Simulation summary

[r²SCAN+rVV10] LiLa2Th2Te5 (R-3m): cell volume per atom = 31.6 A^3/atom
[DFT-r2SCAN] KNaSO4 (P-3m1): ΔHf = -1.98 eV/atom
[HSE06, with the vacuum from r²SCAN+rVV10] wurtzite ZnTe (P63mc), (10-10) surface: IP (HSE06) = 5.62 eV, depth of the HSE06 conduction band minimum below the vacuum level = 3.29 eV [measured: ZnTe (F-43m): electron affinity = 3.5 eV (approximate value); ZnTe (phase not stated): ionisation energy = 5.76 eV (photothreshold)]
[r²SCAN+rVV10] monoclinic sodium yttrium chloride: cell volume per atom = 24.3 A^3/atom [measured: volume = 25.23 Å³/atom (293 K, diffraction)]
[DFT (LDA)] Zn2GaSe3Br (P1): ΔHf = -0.66 eV/atom
[DFT-r2SCAN] TiCuAl4 (P4/nmm): ΔHf = -0.37 eV/atom
[r²SCAN+rVV10] LuBiO4 (Cmmm): magnetization M = 0.00 μB/atom
[DFT-PBEsol] dysprosium orthovanadate (P6_222): cell volume per atom = 15.6 A^3/atom [measured: DyVO4 (I41/amd): volume = 13.42 Å³/atom (diffraction)]
[DFT-HSE06] ordered BeTe0.5Se0.5 (Pna2_1): calculated band-gap energy = 3.44 eV
[DFT-PBEsol] LaCuSi (P6_3/mmc): magnetization M = 0.00 μB/atom
[DFT-HSE06] LaTh3N5 (Cm): calculated smallest valence-to-conduction band separation at the same k-point = 2.01 eV
[DFT-r2SCAN] rock-salt HfN (Fm-3m): magnetization M = 0.00 μB/atom
[DFT-PBE] NbRh (1 0 0) surface (Pmma): electron work function = 4.45 eV
[DFT-r2SCAN] TbNi2As2 (0 0 1) surface (Pnma): r²SCAN adsorption energy E_ads of molecularly adsorbed CH4 = -0.28 eV
[DFT-r2SCAN] orthorhombic Ag2SO4 (Fddd): calculated band-gap energy = 1.70 eV [measured: band gap = 3.86 eV (orthorhombic, powder, 300 K, UV-vis-NIR diffuse reflectance)]
[VASP (tuned hybrid, single points)] hole in MgO under strains of +1.3% and +1.3%: migration energy Em = 0.189 eV